Calculated properties

With r2SCAN, we obtain for C substituting for O (site 1 of 2) in SrZrO3 (Pnma) (1 in 24) (remark: doubtful: two programs disagree under PBEsol) a largest on-site spin moment of 1.173 μ_B. With HSEsol, we obtain for a neutral In vacancy (9-fold site) in Sr2In (P31m) (27-atom cell) a mean density of states in a window of roughly ±0.4 eV centred on E_F of 0.543 states/eV per atom. Calculations on NOP (P32, no. 145) with evGW0@r2SCAN yield a calculated max. energy gap near E_F of 8.290 eV and a calculated HOMO-LUMO gap of 8.290 eV. Calculations on Se on the Te site in Na2O6SiTe (R3, no. 146) (1 in 4) with DD-r2SCANH yield a calculated max. energy gap near E_F of 7.247 eV and a calculated HOMO-LUMO gap of 7.247 eV. Calculations on La4Pd3PtSi4 (C2) with r2SCAN yield a mean density of states in a window of roughly ±0.4 eV centred on E_F of 0.597 states/eV per atom and a mixing enthalpy with respect to I41md LaPdSi and I41md LaPtSi of -1.867 meV/atom. With PBEsol, we obtain for Mg2Pb10SSe6Te5 (I4mm, no. 107) (remark: doubtful: the cell and its end members may not have kept one structure) a mixing enthalpy with respect to P4/mmm Pb5MgSe3S3 and P4/mmm Pb5MgTe3Se3 of 3.990 meV/atom. With PBEsol, we obtain for Al2As5B2In (R3m, no. 160) a B_0 of 79 GPa. With PBEsol+DMFT, we obtain for Co2Ga2Y (I4/mmm, no. 139) a calculated band gap of 0.00 eV. Calculations on a neutral vacant N site (site 2 of 4) in CN4Nb2Ti3 (I4mm, no. 107) (50-atom cell, from the pure elements) with HSE06 (remark: doubtful: it includes the strain energy of another functional's geometry) yield an E_f of 2.57 eV. In the lab, undoped O3Te (VF3-type rhombohedral (phase I, beta-O3Te), R-3c) shows a band gap of 3.25 eV (powder). With HSE06, we obtain for Si on the Te site in β-O3Te (1 in 8) a calculated max. energy gap near E_F of 1.598 eV, a calculated HOMO-LUMO gap of 0.707 eV, a net spin magnetic moment per cell of 2 μ_B and a largest on-site spin moment of 0.296 μ_B. Calculations on a neutral vacant Au site in ordered Ba0.75Sr0.25Au (Im-3m, no. 229) (32-atom cell, from the pure elements) with PBEsol yield an E_f of 1.11 eV. With N12, we obtain for GaSc2Zn(110) surface (Fm-3m, no. 225) (4.7 Å film) a WF of 3.36 eV. Calculations on Al2Au3(100) surface (Pnma, no. 62) (11.9 Å film) with r2SCAN yield an avg. NN distance r_NN of 2.552 Å, a film thickness measured between the outermost atomic centers of 11.41 Å and a shortest interatomic distance d_min of 2.515 Å. Calculations on a neutral Hf-on-Ta antisite in HfTa2Nb2C5 (C2/m) (30-atom cell) with r2SCAN yield a mean outward displacement of first-shell atoms from the defect site of 0.033 Å and a maximum host-atom displacement of 0.036 Å. Calculations on Hf3ZrRh4Cu4Zn4 (I222) with PBEsol yield a formation energy per atom of -0.43 eV per atom. Calculations on scheelite NbO4Y(001) surface (5.4 Å film) with LDA yield an ionisation energy of 7.57 eV.